Computed values

optB88-vdW predicts that ordered Si<sub>0.25</sub>Ge<sub>0.75</sub> (P-4m2) has a mean atomic volume of 23.2 Å3/atom.
LDA predicts that cubic WC has a mean atomic volume of 10.2 Å3/atom. Measurements on WC (P-6m2) find a volume of 10.32 Å³/atom (diffraction).
PBE gives Al<sub>5</sub>Cu<sub>3</sub>Ni<sub>2</sub> (P4/mmm) a mean atomic volume of 12.8 Å3/atom.
PBEsol gives alpha-quartz SiO2 (P3221) a mean atomic volume of 12.9 Å3/atom. Experimentally, SiO2 (P3221) has a volume of 12.58 Å³/atom (diffraction).
PBE predicts that ordered Hf<sub>0.5</sub>Ti<sub>0.5</sub>N (Pmmn) has a mean atomic volume of 10.8 Å3/atom.
PBEsol gives FeB<sub>2</sub> (Pnma) a mean atomic volume of 7.1 Å3/atom. Experimentally, FeB2 (P6/mmm) has a volume of 8.12 Å³/atom (diffraction).
PBEsol predicts that PtBaSi<sub>3</sub> (I4mm) has a mean atomic volume of 19.2 Å3/atom.
PBEsol gives HfO2 (P42/nmc) a mean atomic volume of 10.9 Å3/atom. Experiment gives HfO2 (P21/c) a volume of 11.53 Å³/atom (diffraction).
PBEsol predicts that Al<sub>3</sub>YN<sub>4</sub> (R-3m) has a mean atomic volume of 9.8 Å3/atom.
PET-OMat-S (machine-learned potential) predicts that fluorite-type In<sub>2</sub>Au has a mean atomic volume of 24.5 Å3/atom. In experiments on it, the volume is 22.91 Å³/atom (diffraction).
r2SCAN+rVV10 predicts that Sc<sub>2</sub>Ba<sub>3</sub>O<sub>6</sub> (I4/mmm) has a mean atomic volume of 16.6 Å3/atom.
PET-OMat-S (machine-learned potential) gives Ga<sub>3</sub>In<sub>3</sub>Sb<sub>2</sub>As<sub>4</sub> (Cm) a mean atomic volume of 28.8 Å3/atom.
SevenNet-l3i5 (machine-learned potential) predicts that RuAs (Pnma) has a mean atomic volume of 15.5 Å3/atom.
EAM (force field) gives Pd2Au3Ag (C2/m) a mean atomic volume of 16.1 Å3/atom.
r2SCAN predicts that Nb<sub>3</sub>BC (Pmc2<sub>1</sub>) has a mean atomic volume of 12.2 Å3/atom.
r2SCAN gives Rb2KAsCl3F3 (Fmm2) a mean atomic volume of 25.2 Å3/atom.
r2SCAN predicts that Pb<sub>3</sub>SnGe<sub>4</sub> (I-42m) has a mean atomic volume of 31.1 Å3/atom.
PBEsol gives NbBiScLiO<sub>6</sub> (Pm) a mean atomic volume of 13.3 Å3/atom.
EAM (force field) gives Al<sub>5</sub>Ag<sub>2</sub>Ni (Pmm2) (remark: doubtful: it relaxed to a cell whose proportions differ from the given one's by over 8%) a mean atomic volume of 16.1 Å3/atom.
PBE predicts that rock-salt TlBr (Fm-3m) has a mean atomic volume of 38.5 Å3/atom. In the lab, TlBr (Pm-3m) shows a volume of 31.52 Å³/atom (diffraction).
MACE-MPA-0 (machine-learned potential) gives Sn<sub>8</sub>AuPd (C222) a mean atomic volume of 25.4 Å3/atom.
MACE-MPA-0 (machine-learned potential) gives wurtzite HgTe a mean atomic volume of 37.1 Å3/atom. Experiment gives HgTe (F-43m) a volume of 33.85 Å³/atom (diffraction).
PBEsol gives Pb<sub>2</sub>Au<sub>4</sub>Zr<sub>3</sub> (P-62m) a mean atomic volume of 20.0 Å3/atom.
PBE gives ordered Al<sub>0.25</sub>Ga<sub>0.75</sub>P (P-43m) a mean atomic volume of 20.9 Å3/atom.
PBE predicts that TiSiC2 (P3m1) has a mean atomic volume of 11.8 Å3/atom.
PBE predicts that Al<sub>2</sub>GaYO<sub>6</sub> (R3) has a mean atomic volume of 10.3 Å3/atom.
r2SCAN gives BiCs<sub>3</sub>As<sub>2</sub>F<sub>18</sub> (P-3) a mean atomic volume of 17.4 Å3/atom.
PBEsol gives M'-TaYO<sub>4</sub> a mean atomic volume of 12.1 Å3/atom. As measured, it has a volume of 12.21 Å³/atom (diffraction).
PET-MAD-S 1.6 (machine-learned potential) predicts that SnS<sub>2</sub> (Fd-3m) has a mean atomic volume of 23.6 Å3/atom.
GFN1-xTB (tight binding) gives GeSi<sub>2</sub>N<sub>4</sub> (Pm) a mean atomic volume of 11.8 Å3/atom.
PBE+D3(BJ) gives BiSb<sub>3</sub>Se<sub>2</sub>Te<sub>4</sub> (Cm) a mean atomic volume of 30.2 Å3/atom.
RPBE gives SnCdSrH<sub>2</sub> (P3m1) a mean atomic volume of 20.8 Å3/atom.